First-principles data

Calculations on GaB$_3$N$_4$ (space group Imm2, no. 44) (at 4 gigapascals) with r2SCAN+D3(BJ) yield a volume of 9.6 Å³ per atom.

Calculations on Ba$_2$Si$_3$O$_8$ (space group P2$_1$, no. 4) ((001) in-plane biaxial strain of -0.75%) with PBEsol+D3(BJ) yield a volume of 14.8 Å³ per atom. Experiment gives unstrained Ba2Si3O8 (P21) a volume of 15.67 Å³/atom (diffraction).

With DFT-PBEsol, we obtain for CsKTeF$_6$ (space group P312, no. 149) a volume of 23.6 Å³ per atom.

With DFT-HSE06, we obtain for Rb$_2$SCl$_4$Br$_2$ (space group I4/mmm, no. 139) a volume of 30.1 Å³ per atom.